At the DFT-HSE06 level, ZrTi2O6 (No. 5) (under biaxial strain of +1.5% in the (100) plane) shows a computed E_gap of 5.31 eV. At the HSE06@PBE level, AlInGa6P2As6 (Cm) shows a computed E_gap of 1.50 eV. At the PBE0 level, Sb2Te3 (No. 166) (at p = 2 GPa) shows a computed E_gap of 0.00 eV. When Sb2Te3 (rhombohedral, R-3m) at ambient pressure is measured, the band gap is 0.3 eV. According to revTPSS, ordered Hf0.5Ti0.5Ge0.5Si1.5 (No. 5) has a computed E_gap of 0.00 eV. At the r2SCAN0 level, Sc2AlN3 (No. 12) shows a computed E_gap of 2.54 eV. According to GW (G0W0@PBEsol), bromellite (BeO) (+1% (0001) biaxial strain, out-of-plane dimension fixed) has a computed E_gap of 10.10 eV. Experiment gives unstrained BeO (wurtzite, P63mc) a band gap of 10.6 eV. At the HSE06@PBE level, ordered Ge0.25Si0.75 (No. 160) shows a computed E_gap of 1.07 eV. According to DFT (LDA), ordered K0.5Na0.5H2N (No. 6) (at p = 1.5 GPa) has a computed E_gap of 2.09 eV. At the GW (G0W0@PBE) level, ordered Ga0.5Al1.5S3 (No. 146) shows a computed E_gap of 2.82 eV. According to DFT-PBE, ordered W0.75Mo0.25O3 (No. 75) (uniaxially strained by -2% along [001]) has a computed E_gap of 0.44 eV. At the DFT-PBE level, CoIrPt2CuAl5 (No. 6) shows a computed E_gap of 0.00 eV. According to DFT-PBE, CsW3O9 (No. 191) (uniaxially strained by -1% along [0001]) has a computed E_gap of 0.00 eV.